DFT results

Experimentally, HBO2 (phase not stated) has a formation enthalpy of -794.25 kJ/mol (298.15 K).
Task: estimate the DFT-r2SCAN result for metaboric acid (HBO2) (P1).
Answer: E_form -1.95 eV per atom

Q: What does r2SCAN+rVV10 give for In4C6Te5 (P-3m1)?
A: The E_form is -0.21 eV per atom.

Q: What does DFT-r2SCAN give for Cs6TlGaSb4 (I222)?
A: The E_form is -0.52 eV per atom.

When TlCu3S2 (C2/m) is measured, the formation enthalpy is -159 kJ/mol (298 K, EMF).
Task: estimate the DFT-r2SCAN result for TlCu3S2 (Pbcn).
Answer: E_form -0.26 eV per atom

Q: What does r2SCAN+rVV10 give for tungsten sulfoselenide (WSeS) (P-3m1)?
A: The E_form is -0.75 eV per atom.

Task: estimate the DFT-HSE06 result for Sc(C2H3O3N2)(OH)F (P2_1).
Answer: E_form -1.45 eV per atom

Q: What does DFT-r2SCAN give for HfNb4Cu2 (I4mm)?
A: The E_form is -0.01 eV per atom.

Task: estimate the DFT-r2SCAN result for CsAmO4 (P21/c).
Answer: E_form -1.95 eV per atom

Q: What does HSE06+D3 give for SrGeAs2 (I-42d)?
A: The E_form is -0.64 eV per atom.

Task: estimate the DFT-r2SCAN result for Ti4Rh3 (R-3).
Answer: E_form -0.71 eV per atom

Task: estimate the DFT-HSE06 result for half-Heusler LiMgAs.
Answer: E_form -0.85 eV per atom

Q: What does DFT-r2SCAN give for Zr3Ti2NbO (Fd-3m)?
A: The E_form is -0.84 eV per atom.

Task: estimate the r2SCAN+U result for LiCo4GaO8 (P6_3mc).
Answer: E_form -1.49 eV per atom

Task: estimate the DFT-r2SCAN result for MgCo6GaGe5 (P-6m2).
Answer: E_form -0.09 eV per atom

Task: estimate the r2SCAN+rVV10 result for Y8CoAl7W8O48 (P1).
Answer: E_form -3.10 eV per atom

Q: What does r2SCAN+U give for Sr2CuO2F2 (I4/mmm)?
A: The E_form is -2.94 eV per atom.

Task: estimate the DFT-PBEsol result for Y3AlSi5 (P-62m).
Answer: E_form -0.63 eV per atom

Q: What does DFT-r2SCAN give for Si16BC14N (Pmm2)?
A: The E_form is -0.30 eV per atom.

Task: estimate the DFT-r2SCAN result for Na2LiTaNb2O6 (R3m).
Answer: E_form -2.47 eV per atom

Q: What does HSE06+D3 give for MgSb2I2 (R3m)?
A: The E_form is -0.65 eV per atom.

Task: estimate the DFT-r2SCAN result for Ti4MoN4 (I4/m).
Answer: E_form -1.63 eV per atom

Q: What does r2SCAN+rVV10 give for Be5Te4S (I-4m2)?
A: The E_form is -0.56 eV per atom.

Task: estimate the r2SCAN+rVV10 result for Ba3PdO4 (Pnma).
Answer: E_form -2.34 eV per atom

Task: estimate the r2SCAN+D4 result for LuSc2N2 (P-3m1).
Answer: E_form -1.75 eV per atom

Q: What does r2SCAN+U give for Ca2AgNi2V2O8(AsO4) (I41/acd)?
A: The E_form is -2.18 eV per atom.

Task: estimate the r2SCAN+U result for NaMn2FeO6 (C2/m).
Answer: E_form -1.86 eV per atom

Task: estimate the r2SCAN+rVV10 result for Tl3TaS2 (P-6m2).
Answer: E_form -0.67 eV per atom

Q: What does DFT-r2SCAN give for ordered Sn0.125Ge0.5Si0.375 (I-42m)?
A: The E_form is 0.04 eV per atom.

Task: estimate the r2SCAN+rVV10 result for Ti4SnTe (I4mm).
Answer: E_form -0.46 eV per atom

Task: estimate the DFT-r2SCAN result for BiB3O6 (Pca21).
Answer: E_form -2.31 eV per atom

Q: What does DFT-r2SCAN give for K3Sb7O9S3 (P6_3)?
A: The E_form is -1.34 eV per atom.

Task: estimate the DFT-r2SCAN result for AgCuHgSiTe4 (I-4).
Answer: E_form -0.14 eV per atom